Within DFT (r2SCAN), CaMg₂Ag₂ in #139 is found to have a lowest Γ-point phonon frequency excluding acoustic modes (imaginary reported as negative) of 81.80 cm⁻¹. Within HSE06+BSE, NaK2Cl3 in I4/mmm is found to have an E_b (lowest direct exciton) of 1.163 eV, a lowest optically allowed excitonic transition energy of 5.147 eV and a refractive index at λ = 589 nm from the Bethe–Salpeter equation of 1.713. Within SOGGA11, Li₂AlInSe₄ in #82 is found to have a CBM effective mass of 0.48 m_e. IGZO (InGaZnO₄) in #160 was studied in DSH, where its theoretical lowest direct band-gap energy E_dir equals 4.109 eV. Experimentally, InGaZnO4 (R-3m) has a band gap of 3.5 eV (single crystal). YZr₂N₃ in #164 was studied in optB86b-vdW+U, where its average volume per atom equals 12.7 Å^3/atom. Within vdW-DF-C09, Ti5Ru3 in P4/mmm is found to have a heat of formation of -0.62 eV per atom. Within MACE-MPA-0+D3(BJ) (machine-learned potential), CsLiCdTe2 in I-4m2 is found to have an average volume per atom of 33.4 Å^3/atom. TiCuGa₂ in #123 was studied in DFT (r2SCAN), where its calculated density equals 7.306 g cm⁻³, its average distance from each atom to its closest neighbor equals 2.704 Å, its lattice parameter along the a axis equals 3.901 Å, its unit-cell edge length c equals 3.746 Å and its average nearest-neighbor distance at the 12-coordinate Ti site equals 2.722 Å. Within DFT (r2SCAN), Rb₂LiAlH₆ in #164 is found to have a mean electronic dielectric constant ε_∞ of 2.934, a polarization-averaged long-wavelength refractive index of 1.713 and a Δn (n_e − n_o) of 0.029. Within DFT (r2SCAN), Ba₂As in #139 is found to have a near-Fermi-level density of states (DOS, window half-width ≈ 0.4 eV) of 0.553 states/eV per atom. Within r2SCAN0, antiperovskite Ca₃SnO (-4.5% uniaxial strain parallel to [111]) is found to have an average volume per atom of 21.7 Å^3/atom. As measured, unstrained Ca3SnO (Pm-3m) has a volume of 22.59 Å³/atom (diffraction). Ba₃MgTe₄ in #221 was studied in DFT-PBEsol (remark: doubtful: the cell and its end members may not have kept one structure), where its formation energy referenced to the Fm3̄m phases of BaTe and MgTe equals 145.2 meV per atom. Within DFT-PBEsol, CdSnZn₂Te₄ in #12 (biaxial ε_∥ = +3%, (010) plane) is found to have a near-Fermi-level density of states (DOS, window half-width ≈ 0.2 eV) of 0.191 states/eV per atom, a strain energy per atom of 13.26 meV per atom and an avg. in-plane stress (+ = tension) of 2.660 GPa. La₂Au₃Si in #25 was studied in vdW-DF-cx, where its near-Fermi-level density of states (DOS, window half-width ≈ 0.2 eV) equals 0.643 states/eV per atom. SiH3Br in Cmc21 (at 1 GPa) was studied in r2SCAN+D3(BJ), where its lowest Γ-point phonon frequency excluding acoustic modes (imaginary reported as negative) equals 46.37 cm⁻¹. Ca2AuSb in Fm-3m was studied in vdW-DF3-opt2, where its average volume per atom equals 25.7 Å^3/atom.